First-principles data

intermetallic CoPd3 in P4/mmm, No. 123, (001) biaxial strain, ε = +2% by SOGGA → atomic volume 13.7 Å^3/atom
lutetium titanium oxide Lu2Ti2O7 in C2/m, No. 12 by DFT (r2SCAN) → atomic volume 14.2 Å^3/atom
strontium arsenide Sr2As in I4/mmm, No. 139 by r²SCAN+D4 → atomic volume 32.5 Å^3/atom
trigonal silver fulminate (AgNCO) in R-3, at 4 GPa by DFT (PBEsol) → atomic volume 14.6 Å^3/atom; vs expt.: AgNCO (R-3) at ambient pressure: volume 16.27 Å³/atom (diffraction)
zirconium platinum silicide Zr2PtSi2 in P4/mbm, No. 127 by DFT (r2SCAN) → atomic volume 16.8 Å^3/atom
OsPdAs in F-43m by DFT (PBEsol) → atomic volume 15.8 Å^3/atom
InSiS3 in P-31m, No. 162, (0001) biaxial strain, ε = -1% by r²SCAN+D4 → atomic volume 21.7 Å^3/atom
intermetallic CuAg3 in Pm-3m, No. 221 by PBEsol+SOC → atomic volume 15.4 Å^3/atom
intermetallic MoPt2 in Immm, No. 71, under uniaxial strain of -3% in the [010] direction by MEAM (force field) → atomic volume 14.8 Å^3/atom; vs expt.: unstrained MoPt2 (Immm): volume 14.77 Å³/atom (diffraction)
Hg2MgSe2Te in Immm, No. 71 by DFT (PBEsol) → atomic volume 23.7 Å^3/atom
intermetallic FeCoGa2 in C2/m, No. 12 by hybrid DFT (HSE06) (remark: doubtful: it relaxed to a cell whose proportions differ from the given one's by over 8%) → atomic volume 13.0 Å^3/atom
Ba2ZrSnO6 in Fm-3m by SevenNet-l3i5 (machine-learned potential) → atomic volume 15.0 Å^3/atom